Computed values

PET-OMat-S (machine-learned potential) gives rhombohedral Cd2NiO6Zn3 [R3, No. 146] a lowest zone-center optical phonon frequency (negative if imaginary) of 64.96 1/cm.
DFT (PBEsol) predicts that orthorhombic Ag2GeS2Se2Zn [Fmm2, No. 42] has a compression modulus of 64 GPa.
r2SCAN meta-GGA predicts that Ca2Ir2AlSi [P4mm] has an electronic density of states near the Fermi level (within about 0.2 eV) of 0.433 states/eV per atom, a ħω_p (directional average) of 3.206 eV, an intraband plasma energy for polarisation parallel to the basal plane of 3.302 eV, a c-axis Drude plasma frequency of 3.006 eV, a direction-averaged ρλ of 21.17 10⁻¹⁶ Ω m² and a ρλ perpendicular to the c-axis of 19.86 10⁻¹⁶ Ω m².
DFT (PBEsol) gives hexagonal C2SiTi2W [P6_3/mmc, No. 194] a unit-cell edge length a of 3.055 Å, a cell length c of 17.46 Å, a D_calc of 7.804 g/cm³ and a mean nearest-neighbour distance of 2.195 Å.
r2SCAN meta-GGA gives SrRh2Sn2 [Fmmm] an electronic density of states near the Fermi level (within about 0.4 eV) of 0.435 states/eV per atom.
SevenNet-l3i5 (machine-learned potential) predicts that orthorhombic F5KLiORbTi [Imm2, No. 44] has a formation energy from the elements of -3.09 eV/atom.
r2SCAN meta-GGA predicts that cubic Mn3Si (trimanganese silicide) [Pm-3n, No. 223] (constrained to the Mo3Si lattice) (remark: doubtful) has a lowest zone-center optical phonon frequency (negative if imaginary) of 84.86 1/cm.
r2SCAN meta-GGA gives chalcopyrite silver aluminum sulfide [I-42d, No. 122] a volume of 21.2 A^3/atom. In the lab, it shows a volume of 20.80 Å³/atom (diffraction).
WC predicts that monoclinic PdPt2Sc2Zr [C2/c, No. 15] has an electronic density of states near the Fermi level (within about 0.4 eV) of 0.540 states/eV per atom.
r2SCAN+rVV10 gives trigonal Ga5In3N8 [P3m1, No. 156] a formation energy from the elements of -0.42 eV/atom.
r2SCAN meta-GGA predicts that Al7P2N3Sb2 [R3m] has a volume of 17.1 A^3/atom.
r2SCAN meta-GGA predicts that BaSrMg2 [P4/mmm] has a polycrystalline longitudinal sound velocity of 3.379 km/s, an aggregate shear-wave velocity V_S of 1.956 km/s and a θ_D from elastic constants of 190.0 K.
HSE06 hybrid DFT predicts that tetragonal Cs2MgPbSe4 [I-42m, No. 121] (constrained to the Cs2MgPbTe4 lattice) has a mean nearest-neighbour distance of 2.953 Å and a mean distance d_avg of the 2 nearest atoms from the Se site of 2.691 Å.
WC predicts that tetragonal LaSbSc [P4/nmm, No. 129] has an electronic density of states near the Fermi level (within about 0.4 eV) of 1.304 states/eV per atom.
DFT (PBEsol) gives PtPd2Al [P4/mmm] a θ_D from elastic constants of 338.9 K.
evGW0@r2SCAN predicts that monoclinic FRbSe2Sn [P2_1/m, No. 11] has a theoretical band-gap energy of 2.40 eV.
DFT (PBEsol) gives tetragonal S2Te3Zn5 [I-4m2, No. 119] (remark: doubtful) an average high-frequency dielectric constant of 8.111, a lattice thermal conductivity (κ_xx + κ_yy + κ_zz)/3 at 300 K of 8.276 W/m·K, a κ_L perpendicular to c at 300 K of 9.594 W/m·K, an average lattice thermal conductivity of the isotopically pure crystal at 300 K of 8.523 W/m·K and a zero-frequency electronic refractive index (directional average) of 2.848.
OFR2 predicts that Cu3Au-type Ni3Sn (+3% (001) biaxial strain) has an electronic density of states near the Fermi level (within about 0.2 eV) of 0.643 states/eV per atom, a mean magnitude of the group velocity on the Fermi surface of 1.601 10⁵ m/s, a ΔE vs. the undeformed cell of 16.24 meV atom⁻¹ and an average in-plane stress (tensile positive) of 6.663 GPa.
r2SCAN+rVV10 gives monoclinic SeTeZr [C2/m, No. 12] an electronic density of states near the Fermi level (within about 0.2 eV) of 0.082 states/eV per atom.
HSE06 hybrid DFT gives tetragonal BGa2Ru2Y [P4/mmm, No. 123] a theoretical band-gap energy of 0.00 eV.
AM05 gives cubic AlMn2Mo [Fm-3m, No. 225] a magnetization M of 0.26 μ_B/atom.
HISS gives antiperovskite CEr3In (remark: not the ground state) a theoretical band-gap energy of 0.00 eV.
HISS+SOC predicts that trigonal N2SeTh2 [P-3m1, No. 164] (-1% strain applied along the [1-100] axis) has a theoretical band-gap energy of 2.71 eV.
HSE12 predicts that cubic InNi3 [Pm-3m, No. 221] (+2.4% strain applied along the [001] axis) (remark: without LO-TO splitting) has a highest phonon wavenumber at q = 0 (without LO–TO splitting) of 257 1/cm.